Computed values

formula; symmetry; method; remark; result; experimental value
Heusler Ru2MnSi; -; B3LYP; -; cell length a 5.957 Å; a = 5.887 Å (powder)
B19 MoPt; -; HSEsol; -; "cell length a 4.421 Å; lattice constant b 2.693 Å; lattice constant c 4.911 Å"; a = 4.475, b = 2.729, c = 4.914 Å (on the paper's own axes)
1T-TiSe2; -; B3LYP; it relaxed far from the starting structure; "cell length a 3.628 Å; lattice constant c 8.991 Å"; a = 3.542, c = 6.015 Å (1T)
cubic Rb2SnBr6; -; r2SCAN0; -; cell length a 10.729 Å; a = 10.6 Å (J1_1 (K2PtCl6 type), diffraction)
CaC2-type LuC2; I4/mmm; PBE+D3; -; "cell length a 3.533 Å; lattice constant c 6.012 Å"; a = 3.563, c = 5.964 Å (CaC2 type, 297 K, neutron diffraction)
monoclinic Tl2Te; C2/c; HSEsol; -; "cell length a 15.654 Å; lattice constant b 8.920 Å; lattice constant c 31.167 Å; beta 99.79 °"; -
orthorhombic LaPt; Cmcm; PBE0; -; "cell length a 3.972 Å; lattice constant b 11.113 Å; lattice constant c 4.606 Å"; a = 3.974, b = 11.037, c = 4.558 Å (on the paper's own axes)
cubic BaSnO3; -; revPBE; -; cell length a 4.204 Å; a = 4.116 Å (cubic perovskite)
GdAl2; Fd-3m; revPBE; -; cell length a 7.965 Å; a = 7.9 Å (powder)
Heusler Ni2VSn; -; AM05; -; cell length a 5.961 Å; a = 6.04 Å (L2_1)
CaSi2B2O8; Pnma; HSEsol; -; "cell length a 7.998 Å; lattice constant b 7.687 Å; lattice constant c 8.718 Å"; a = 8.047 Å (powder, 298 K, Guinier-Hagg XRD with Si standard, on the paper's own axes)
cubic SiP2O7; Pa-3; HSEsol; -; cell length a 7.636 Å; a = 7.46 Å (cubic high-temperature form, X-ray powder diffraction)
tetragonal Hf3Si2; P4/mbm; RPBE; -; "cell length a 7.072 Å; lattice constant c 3.700 Å"; a = 7 Å (U3Si2 type)
tetragonal Mn2B; I4/mcm; HSE06+D3; -; "cell length a 5.327 Å; lattice constant c 4.621 Å"; a = 5.148, c = 4.208 Å (CuAl2 type, X-ray diffraction)
VCl3; R-3; DFT (PBE); -; "cell length a 6.248 Å; lattice constant c 20.100 Å"; a = 6.045, c = 17.45 Å (X-ray diffraction)
CsDyCdSe3; Cmcm; rVV10; -; "cell length a 4.303 Å; lattice constant b 15.856 Å; lattice constant c 11.206 Å"; a = 4.242, b = 15.827, c = 11.083 Å (153 K, diffraction, on the paper's own axes)
monoclinic KYbW2O8; C2/c; DFT (PBEsol); -; "cell length a 10.637 Å; lattice constant b 10.290 Å; lattice constant c 7.454 Å; beta 130.81 °"; -
orthorhombic GeS; -; optB86b-vdW; -; "cell length a 10.517 Å; lattice constant b 3.676 Å; lattice constant c 4.284 Å"; a = 10.494, b = 3.642, c = 4.305 Å (orthorhombic layered, single crystal, 300 K, single-crystal XRD, on the paper's own axes)
calcite-type FeBO3; R-3c; r2SCAN+rVV10; -; "cell length a 4.617 Å; lattice constant c 14.412 Å"; a = 4.626, c = 14.493 Å (rhombohedral calcite structure, single crystal)
LiBa4Ga5Se12; P-421c; r2SCAN meta-GGA; -; "cell length a 13.717 Å; lattice constant c 6.561 Å"; a = 13.591, c = 6.515 Å (93 K, diffraction)
LaVO4; P21/c; HSE06 hybrid DFT; -; "cell length a 6.711 Å; lattice constant b 7.284 Å; lattice constant c 8.393 Å; beta 125.55 °"; b = 7.276, c = 6.724 Å (monoclinic monazite, 300 K, P21/n setting, powder XRD, on the paper's own axes)
tetragonal Zn3As2; P4_2/nmc; revTPSS; -; "cell length a 8.272 Å; lattice constant c 11.639 Å"; a = 8.33, c = 11.78 Å
orthorhombic CePt; Cmcm; vdW-DF-cx; -; "cell length a 3.796 Å; lattice constant b 10.942 Å; lattice constant c 4.373 Å"; a = 3.884, b = 10.845, c = 4.516 Å (diffraction, on the paper's own axes)
orthorhombic KH3Se2O6; Pbcn; PBE0; -; "cell length a 16.446 Å; lattice constant b 6.464 Å; lattice constant c 6.471 Å"; -
CrB-type NiB; -; rev-vdW-DF2; -; "cell length a 2.941 Å; lattice constant b 7.338 Å; lattice constant c 2.975 Å"; a = 2.93 Å (oC8, on the paper's own axes)
rhombohedral PdCrO2; R-3m; HSE06+D3; -; "cell length a 2.901 Å; lattice constant c 17.916 Å"; a = 2.923, c = 18.093 Å (delafossite, 300 K, hexagonal setting, synchrotron X-ray powder diffraction)
Nb2AlC MAX phase; P6_3/mmc; HSE06+D3; -; "cell length a 3.058 Å; lattice constant c 13.664 Å"; a = 3.107, c = 13.888 Å (X-ray diffraction)
orthorhombic Ru2Si3; -; r2SCAN meta-GGA; -; "cell length a 11.084 Å; lattice constant b 8.946 Å; lattice constant c 5.536 Å"; a = 10.991, b = 8.905, c = 5.495 Å (diffraction, on the paper's own axes)
monoclinic KSb; P2_1/c; DFT-LDA; -; "cell length a 6.986 Å; lattice constant b 6.807 Å; lattice constant c 13.043 Å; beta 115.11 °"; a = 7.156, b = 6.917, c = 13.355 Å (diffraction, on the paper's own axes)
IrSb3; Im-3; vdW-DF2; -; cell length a 9.717 Å; a = 9.253 Å
monoclinic HfO2; P21/c; optB86b-vdW; -; "cell length a 5.108 Å; lattice constant b 5.206 Å; lattice constant c 5.276 Å; beta 99.34 °"; a = 5.117, b = 5.175, c = 5.291 Å (on the paper's own axes)
monoclinic Na2Ti6O13; C2/m; revPBE+D3; -; "cell length a 15.048 Å; lattice constant b 3.739 Å; lattice constant c 9.221 Å; beta 99.01 °"; -